At the hybrid DFT (HSE06) level, the neutral Te vacancy (site 2 of 3) in Be1 Hg6 Te7 (R3, rhombohedral) (28-atom supercell, referenced to the pure elements) (remark: doubtful: it includes the strain energy of another functional's geometry) shows an E_f of 2.22 eV.
At the hybrid DFT (HSE06) level, the (110) face of Nb5 Ta2 (I4/mmm, tetragonal) (9.3 Å thick) (remark: doubtful: it includes the strain energy of another functional's geometry) shows an E_surf of 2.34 J m⁻².
At the DFT (r2SCAN) level, the (11-20) face of C1 Ga1 Nb2 (R-3m, rhombohedral) (7.8 Å thick) shows a density of states within about 0.2 eV of the Fermi energy of 0.620 states/eV per atom.
According to HSEsol, the (110) face of As1 In2 Sb1 (Pmc21, orthorhombic) (3.9 Å thick) has an electron affinity (EA) of 3.53 eV.
At the DFT (r2SCAN) level, Mg5 S3 Se2 (Immm, orthorhombic) shows an atomic volume of 18.7 Å³ per atom.
According to hybrid DFT (HSE06), the (100) surface of Zr2N2O (I4/mmm) (6.0 Å film) has an average nearest-neighbour interatomic distance of 2.018 Å, a height difference between the highest and lowest nuclei in the film of 4.084 Å and a shortest nearest-neighbor distance of 1.959 Å.
At the hybrid DFT (HSE06) level, Bi2 Cd1 Li2 Mg1 (P-4m2, tetragonal) shows a computed largest Eg near the Fermi energy of 0.331 eV and a computed gap between the highest occupied and lowest unoccupied levels of 0.331 eV.
According to DFT (PBEsol), the neutral Ba vacancy in Al6 Ba1 Pt1 (P4/mmm, tetragonal) (32-atom supercell, referenced to the pure elements) has an E_f of 3.23 eV.
In experiments on MgAu2Ga (P63/mmc), a = 4.402, c = 8.54 Å (297 K, X-ray diffraction). According to DFT (r2SCAN), MgAu2Ga (P63/mmc) has a unit-cell parameter a of 4.381 Å, a c-axis length of 8.701 Å, a calculated density of 11.20 g/cm³, an average nearest-neighbour interatomic distance of 2.708 Å and a shortest nearest-neighbor distance of 2.648 Å.
At the HISS level, the (100) face of La1 Mg1 Rh1 Si2 (I-4m2, tetragonal) (10.3 Å thick) shows a density of states within about 0.2 eV of the Fermi energy of 0.438 states/eV per atom.
According to DFT (PBEsol), Cr substituting for Fe in ScFeIn5 (Pmmm) (1 in 4) has a density of states within about 0.4 eV of the Fermi energy of 0.528 states/eV per atom, a spin polarization near the Fermi level of 1.51 %, a total spin moment per cell of 1.525 Bohr magnetons and a highest spin moment of any atom of 2.889 Bohr magnetons.
At the DFT (r2SCAN) level, the (100) face of Ge1 Ru2 Si1 Y1 (I4mm, tetragonal) (6.2 Å thick) shows an E_surf of 2.23 J m⁻².
According to DFT (PBEsol), the neutral Ba vacancy in Ba1 O2 Zn1 (Cmcm, orthorhombic) (32 atoms/cell) has a computed largest Eg near the Fermi energy of 2.465 eV and a computed gap between the highest occupied and lowest unoccupied levels of 0.000 eV.
At the DFT (PBEsol) level, Ni2 P1 Si1 Y1 (I4mm, tetragonal) shows an atomic volume of 14.0 Å³ per atom.
According to DFT (r2SCAN), the neutral Sc vacancy (next to 4 Pt and 12 Zn) in Pt2 Sc3 Zn9 (C2/m, monoclinic) (28-atom supercell, referenced to the pure elements) has an E_f of 2.52 eV.
At the DFT (PBEsol) level, Ir1 Ru2 Si3 (P4/mmm, tetragonal) shows a lowest Γ-point phonon frequency excluding acoustic modes (imaginary reported as negative) of 86.74 cm⁻¹.